Calculated properties

orthorhombic VCoSi (space group Pnma, orthorhombic), -3% biaxial strain in the (100) plane / DFT-r2SCAN / computed energy gap: 0.00 eV
Na2Se (space group P63/mmc), on the lattice of Na2S / GW (G0W0@PBE) / computed energy gap: 2.85 eV
trigonal Cd<sub>2</sub>Zn<sub>2</sub>S<sub>3</sub>Te (space group P3m1, trigonal) / DFT-HSE06 / computed energy gap: 0.36 eV
trigonal La<sub>2</sub>YScO<sub>6</sub> (space group P3m1, trigonal) / DFT-PBEsol / computed energy gap: 3.24 eV
alpha-quartz SiO<sub>2</sub> (space group P3<sub>2</sub>21, trigonal) / HSE06@PBE / computed energy gap: 7.54 eV; vs experimental value: band gap = 9.0 eV (quartz, approximate)
monoclinic SnGeSb<sub>4</sub>S<sub>8</sub> (space group Cm, monoclinic), on the lattice of SnGeSb4Se8 / revTPSS / computed energy gap: 0.36 eV
orthorhombic ZrTiO<sub>4</sub> (space group Pmn2<sub>1</sub>, orthorhombic), +1.6% biaxial strain in the (010) plane / DFT-PBEsol / computed energy gap: 3.27 eV; vs experimental value: unstrained ZrTiO4 (alloy, Pbcn): band gap = 3.65 eV (diffuse reflectance at room temperature)
anatase HfO<sub>2</sub> / HSE06@PBE / computed energy gap: 6.31 eV; vs experimental value: HfO2 (monoclinic, P21/c): band gap = 6.0 eV (approximate)